Within r2SCAN+D3(BJ)-ATM+SOC, the (010) surface of Lu2S2Te [Immm] (10.4 Å film) is found to have a calculated smallest direct gap of 2.320 eV. NaPSe3 [C2/m] was studied in PBEsol, where its calculated smallest direct gap equals 1.360 eV. The (010) facet of Fr2Na3Br5 [C2/m] (4.7 Å film) was studied in PBEsol, where its calculated smallest direct gap equals 3.936 eV. The (110) surface of CdSiN2 [I-42d] (16.9 Å film) was studied in HISS+SOC, where its calculated smallest direct gap equals 3.537 eV. Within HISS, the (11-20) facet of BaCeN2 [P63/mmc] (9.1 Å film) is found to have a calculated smallest direct gap of 1.209 eV. A sheet of RhTeCl [C2/m] (3 layers) was studied in r2SCAN+D3(BJ), where its calculated smallest direct gap equals 1.077 eV. In the lab, bulk RhTeCl (C2/m) shows a band gap of 0.7 eV (295 K, transmission EELS excitation onset). Within HISS, Na4GaI5 [C2/m] is found to have a calculated smallest direct gap of 4.279 eV. A sheet of HfS2 [R-3m] (1 layer) was studied in optB88-vdW, where its calculated smallest direct gap equals 2.077 eV. The (110) surface of LiAlO2 [I41/amd] (8.2 Å film) was studied in GW (G₀W₀@r2SCAN) (remark: doubtful), where its calculated smallest direct gap equals 6.808 eV. The (100) facet of ordered In0.8Ga0.2N [Imm2] (6.9 Å film) was studied in HSEsol, where its calculated smallest direct gap equals 1.548 eV. When In0.8Ga0.2N (alloy, P63mc) is measured, the band gap is 0.98 eV (film, 10 K, photoluminescence). Within HISS, the (100) facet of CaTl2Br4 [C2/m] (12.2 Å film) is found to have a calculated smallest direct gap of 4.761 eV. The (001) facet of RbAgS3 [C2/c] (14.0 Å film) was studied in r2SCAN, where its calculated smallest direct gap equals 1.710 eV. The (100) facet of InAl2As3 [Pmn21] (12.3 Å film) was studied in HISS, where its calculated smallest direct gap equals 2.181 eV. Within HSE12s, Mg3S2Se [Immm] is found to have a calculated smallest direct gap of 3.203 eV. Within r2SCAN, the (010) facet of laurionite-type SrHOI (4.2 Å film) is found to have a calculated smallest direct gap of 4.761 eV. The (010) facet of wolframite-type gallium orthoniobate (16.7 Å film) was studied in HSE06, where its calculated smallest direct gap equals 4.511 eV.